Crystal  Symmetry  experimental value  Method  Remark  ΔH$_{f}$ [eV atom⁻¹]
HgSn$_{4}$Se$_{5}$  I4/m  -  PBEsol  -  -0.4
SrCa3Ag  Pm-3m  -  BEEF-vdW  -  -0.1
ZnY$_{2}$F$_{8}$  C2/m  -  r²SCAN  -  -3.9
RhAgCu$_{4}$  F-43m  -  r²SCAN  -  0.1
Li2AgBiS4  I-42m  -  PBEsol  -  -0.5
HfGaAl$_{2}$  I4/mmm  -  r²SCAN  -  -0.5
B$_{2}$Al$_{4}$P$_{3}$As$_{3}$  P3m1  -  PET-OMAD-S (machine-learned potential)  -  -0.1
BiSb$_{3}$S$_{4}$Se$_{2}$  Cm  -  rVV10  -  -0.4
NbPt  Pmma  -  PBEsol  -  -0.7
ordered Si$_{0.5}$Ge$_{0.125}$Sn$_{0.375}$  R3m  -  HSE06  -  0.2
ordered BeCd$_{0.5}$Zn$_{0.5}$Se$_{2}$  Amm2  -  PET-MAD-S 1.6 (machine-learned potential)  -  -0.8
Nb3Mo2Ru  P4/mmm  -  optB88-vdW  -  -0.2
Ba3Si5  P-62m  -  r²SCAN+D3(BJ)  -  -0.5
Na$_{2}$LiGaF$_{6}$  Fm-3m  -  SevenNet-0 (machine-learned potential)  -  -2.7
ordered Cd$_{0.25}$Zn$_{0.75}$Te$_{0.5}$Se$_{0.5}$  Pmm2  -  LDA  -  -0.5
Cs$_{2}$RuBr$_{6}$  Fm-3m  -  PBEsol  -  -1.2
TaNbV  Imma  -  r²SCAN  -  0.0
Cu3VSe3Te  R3m  -  OFR2  -  -0.5
YScO$_{2}$S  P4mm  -  r²SCAN  -  -3.4
Sr$_{2}$RuCuSi$_{2}$  P-4m2  -  r²SCAN+rVV10  doubtful: it includes the strain energy of another functional's geometry  -0.4
ordered Sr$_{0.5}$Ca$_{1.5}$Cu  P4mm  -  r²SCAN  -  0.0
Na$_{2}$ZnOTe  P4/mmm  -  r²SCAN  -  -1.1
Pt3Cu  P4/mmm  -  r²SCAN  -  -0.1
FrOsF$_{6}$  R-3m  -  r²SCAN  -  -2.4
ordered GaP$_{0.5}$Sb$_{0.5}$  I-42d  -  MS2  doubtful: it includes the strain energy of another functional's geometry  -0.2
LaCoSi$_{3}$  I4mm  -  LDA  -  -0.7
gallium mononitride (GaN)  P6$_{3}$/mmc  GaN (P63mc): formation enthalpy -160 kJ/mol (298 K, thermochemical tables)  MACE-MPA-0 (machine-learned potential)  -  0.0
KNa$_{2}$Au$_{3}$Sb$_{2}$  R-3m  -  r²SCAN  -  -0.5
Ba$_{2}$SrSnO  P4/mmm  -  r²SCAN  -  -1.6
InAlSe3  R3c  -  PBEsol  -  -0.6
ordered W$_{0.5}$Mo$_{0.5}$Ru  Pmmm  -  r²SCAN  -  0.1
Ti$_{2}$CO  P-3m1  -  SCAN  -  -1.9